Calculated properties

| Compound | Symmetry | Case | lab value | Functional | Remark | Result |
|---|---|---|---|---|---|---|
| monoclinic Fe<sub>4</sub>Co<sub>4</sub>SiGe<sub>3</sub> | Cm, #8 | - | - | DFT (PBEsol) | - | ΔE<sub>f</sub> -0.24 eV per atom |
| orthorhombic FePdNi | Imm2, #44 | - | - | EAM (force field) | - | Debye characteristic temperature from elastic data 310.1 K |
| Nb6V7 | R-3m | - | - | PBEsol+DMFT | - | max. long-lived d moment (PM state) 0.191 Bohr magnetons; max. instantaneous d moment 1.899 Bohr magnetons; quasiparticle mass enhancement factor m*/m<sub>b</sub> 1.193 |
| rhombohedral La<sub>2</sub>PbI<sub>2</sub> | R-3m, #166 | - | - | PET-OMat-S+D3(BJ) (machine-learned potential) | - | wavenumber of the lowest-lying optical phonon at the Brillouin zone centre (negative if imaginary) 52.60 cm⁻¹ |
| tetragonal VFe | P4/mmm, #123 | - | - | DFT-LDA | - | calculated E<sub>gap</sub> 0.00 eV |
| fcc argon | - | - | - | rVV10 | - | structural energy difference ΔE relative to the hcp phase 0.10 meV/atom |
| orthorhombic LuZr<sub>4</sub>In | Cmmm, #65 | - | - | DFT-LDA | doubtful: it includes the strain energy of another functional's geometry | ΔE<sub>f</sub> -0.14 eV per atom |
| hexagonal strontium nickelate | - | at 6 GPa | - | r2SCAN meta-GGA | - | m<sub>h</sub>* (harmonic average over directions) 3.574 m0; median ħω of optical transitions 3.511 eV |
| tetragonal Cs<sub>3</sub>FeSe<sub>4</sub> | I4/mmm, #139 | - | - | DFT-LDA | not the ground state | magnetic moment per atom 0.47 Bohr magnetons per atom |
| orthorhombic C<sub>8</sub>O<sub>4</sub>Te<sub>2</sub> | Pnnm, #58 | - | - | HSE06+D3 | - | volume 17.0 Å3/atom |
| rhombohedral Li<sub>7</sub>NbO<sub>6</sub> | R3, #146 | - | - | DFT (PBEsol) | - | volume 9.1 Å3/atom |
| tetragonal Ca<sub>2</sub>HfTiO<sub>6</sub> | I4/m, #87 | - | - | DFT (PBEsol) | - | ΔE<sub>f</sub> -3.35 eV per atom |
| monoclinic C<sub>4</sub>H<sub>4</sub>I<sub>2</sub>CdN<sub>2</sub> | C2/c, #15 | - | - | rVV10 | - | bulk modulus K 17 GPa |
| CaEuFe4Si4 | Cmmm | -1% biaxial strain in the (010) plane | - | SCAN+rVV10 | - | calculated E<sub>gap</sub> 0.00 eV |
| hexagonal CoAl<sub>5</sub> | P-62m, #189 | - | - | PBEsol+DMFT | - | max. long-lived d moment (PM state) 0.209 Bohr magnetons; max. instantaneous d moment 1.402 Bohr magnetons; quasiparticle mass enhancement factor m*/m<sub>b</sub> 1.196 |
| NiAs-type zirconium monotelluride | - | - | - | MS2 | - | D(E) averaged from about 0.2 eV below to about 0.2 eV above E<sub>F</sub> 0.382 states/eV per atom |
| LiZrCoSi | F-43m | on the lattice of LiZrIrSi | - | PBEsol+DMFT | - | max. long-lived d moment (PM state) 0.039 Bohr magnetons; max. instantaneous d moment 1.411 Bohr magnetons |
| triclinic Y<sub>3</sub>LuS<sub>4</sub>Te<sub>2</sub> | P1, #1 | Cm order | - | HSE06 hybrid DFT | doubtful: it includes the strain energy of another functional's geometry | ΔE vs. C2 order 0.114 meV/atom |
| tetragonal HfTa<sub>2</sub>Fe<sub>3</sub> | P4/mmm, #123 | on the lattice of NbTa2Fe3 | - | DFT-LDA | - | magnetic moment per atom 0.29 Bohr magnetons per atom |
| trigonal SnAs<sub>4</sub>Se<sub>7</sub> | P-3m1, #164 | +1.2% uniaxial strain along [11-20] | - | HSE06 hybrid DFT | - | calculated minimum direct band gap 0.578 eV |
| monoclinic Cu<sub>4</sub>ZnCdSn<sub>2</sub>S<sub>8</sub> | C2, #5 | +2% biaxial strain in the (001) plane, other dimensions held | - | DFT (PBEsol) | - | strain energy per atom 7.859 meV/atom; ⟨σ<sub>∥</sub>⟩ (tension positive) 3.172 GPa |
| CoPSe | P21/c | at 3 GPa | - | SCAN | - | calculated E<sub>gap</sub> 0.38 eV |
| rhombohedral yttrium oxide fluoride | - | - | volume 13.10 Å³/atom (diffraction) | PET-OMat-S+D3(BJ) (machine-learned potential) | - | volume 13.1 Å3/atom |
| monoclinic Gd<sub>3</sub>SbO<sub>3</sub> | C2/m, #12 | at 20 GPa | - | HSE06 hybrid DFT | not the ground state | largest atomic spin magnetic moment 6.894 Bohr magnetons |
| Mn2IrO4 | P2/m | - | - | DFT (PBEsol) | - | magnetic moment per atom 1.29 Bohr magnetons per atom |
| trigonal RbHf<sub>2</sub>Cl<sub>6</sub> | P-31m, #162 | - | - | DFT-LDA | - | ΔE<sub>f</sub> -1.81 eV per atom |
| tetragonal TiNi<sub>6</sub>Pb | P4/mmm, #123 | - | - | r2SCAN meta-GGA | - | D(E) averaged from about 0.2 eV below to about 0.2 eV above E<sub>F</sub> 0.450 states/eV per atom; arithmetic mean of the Voigt and Reuss shear moduli 82.55 GPa; Hill Young's modulus E<sub>H</sub> 215.5 GPa; C11 268.8 GPa; C12 145.6 GPa; C13 144.1 GPa |
| orthorhombic ZrFeOs<sub>2</sub>B<sub>2</sub> | Cmmm, #65 | spins 120° spiral | - | HSE06 hybrid DFT | doubtful | ΔE vs. the FM-start solution 92.95 meV per Fe atom |
| rhombohedral SbInF<sub>6</sub> | R-3, #148 | - | - | r2SCAN meta-GGA | - | ΔE<sub>f</sub> -2.58 eV per atom |
| monoclinic AuSnSb | C2, #5 | - | - | TM | doubtful: it relaxed to a cell whose proportions differ from the given one's by over 8% | D(E) averaged from about 0.2 eV below to about 0.2 eV above E<sub>F</sub> 0.345 states/eV per atom |
| hexagonal HfAl<sub>2</sub>Ga<sub>6</sub> | P6/mmm, #191 | - | - | rSCAN | - | calculated E<sub>gap</sub> 0.00 eV |
| monoclinic C<sub>8</sub>H<sub>18</sub>N<sub>2</sub>O<sub>4</sub> | C2/m, #12 | at 1.5 GPa | - | rVV10 | without LO-TO splitting | maximum zone-center phonon frequency (no LO-TO splitting) 3067 cm⁻¹ |